Calculated properties

Crystal; Symmetry; Case; Theory; Remark; Calculated Eg^dir [eV]; measured
strontium magnesium iron hydride SrMg₂FeH₈; #164; (101̄0) slab, 3.9 Å thick; DFT-PBEsol; doubtful; 1.739; -
Pb₃SeTe₂; #71; -; DFT-PBEsol; -; 0.401; -
ordered Zr₀.₅Hf₀.₅Se₂; #119; (100) slab, 7.9 Å thick; DFT-HSE06; -; 1.433; -
hafnium tin oxide HfSnO₄; #11; -; HSE06@PBE; -; 4.627; -
AgBiOCl₂; #63; 2D sheet, 1-layer slab; rev-vdW-DF2; -; 1.027; -
SnGePCl; #31; 2D sheet, 2-layer slab; PBE+D2; -; 1.279; -
zirconium platinum silicide ZrPtSi; #216; -; DFT-PBEsol; -; 1.872; -
ordered Ge₀.₅Si₀.₅O₂; #65; (010) slab, 6.2 Å thick; PBE0@PBE; -; 4.974; -
Cs2HfCl6; Fm-3m; (111) surface, 5.9 Å film; HSE06@PBE; -; 5.927; bulk Cs2HfCl6 (Fm-3m): optical gap = 5.6 eV (powder, photoluminescence excitation maximum of the intrinsic 375 nm emission)
GaBAsSb; #160; -; DFT-PBEsol; -; 0.784; -
LaAgF4; R-3m; (11-20) surface, 4.1 Å film; PBEsol+D3(BJ); -; 3.747; -
GeS2; P42/nmc; -; PBE+D2; -; 1.218; -
BaHCl; -; film with its surfaces parallel to the (100) planes, thickness ≈ 9 Å, Sr substituted for the outermost Ba; PBE0@PBE; -; 5.979; -
cadmium vanadium oxide CdV₂O₆; #12; (010) slab, 5.4 Å thick; DFT-HSE06; -; 4.232; -
2H-WTe₂; -; 2D sheet, 2-layer slab; HSE06@PBE; -; 1.411; -
GeSc₂Te₄; #119; -; DFT-PBEsol; -; 0.253; -
cubic LiI; -; -; HSE06@PBE; -; 5.428; band gap = 6.1 eV (rock salt, mostly low-temperature values)
SnGe₂SSe₂; #156; (112̄0) slab, 7.9 Å thick; WC; -; 0.901; -
LiAgCo2O4; C2/m; (010) surface, 5.7 Å film; DFT-PBEsol; doubtful: the gap is so narrow that the bands may be crossed or inverted; 0.215; -
ordered Sn₀.₅Ge₀.₅; #186; (112̄0) slab, film thickness: 6.5 Å, termination: H; PBE+D3(BJ); -; 1.747; -
rock-salt SrTe; #225; (110) slab, 9.5 Å thick; HSE06+D3(BJ); -; 2.514; bulk SrTe (Fm-3m): smallest direct gap = 3.6 eV (optical spectroscopy)
Ta2Mo2O11; R-3m; sheet, 1 layer; PBE+D3(BJ); -; 2.744; -
diamond cubic Si; Fd-3m; (111) surface, 12.6 Å film, hydrogen-capped; HSEsol; -; 2.383; bulk Si (diamond, Fd-3m): smallest direct gap = 3.45 eV (single crystal, onset of direct transitions)
trigonal SbI₃; -; -; HSE06@PBE; -; 2.641; band gap = 2.2 eV
In₂GaAs₂Sb; #156; (112̄0) slab, 8.6 Å thick; PBE+D4; -; 0.878; -
tetragonal SrC2; I4/mmm; -; DFT-r2SCAN; -; 2.794; -
B3 ZnO; -; -; PBE0@PBE; -; 3.056; band gap = 3.27 eV (zinc blende)
ZnSiN₂; #166; -; HSE06@PBE; -; 4.245; -
β-GaSe; -; 2D sheet, 1-layer slab; HSE06@PBE; -; 2.947; bulk GaSe (P63/mmc): smallest direct gap = 1.97 eV (powder, diffuse reflectance)
ZnSiO₃; #12; (100) slab, 5.9 Å thick; HSE06@PBE; -; 4.575; -
ordered SnS₁.₇₅Se₀.₂₅; #6; 2D sheet, 1-layer slab; PBE+D3(BJ); -; 1.373; -
phenacite-type Ge₃N₄; -; (0001) slab, 4.7 Å thick; DFT-HSE06; -; 1.315; -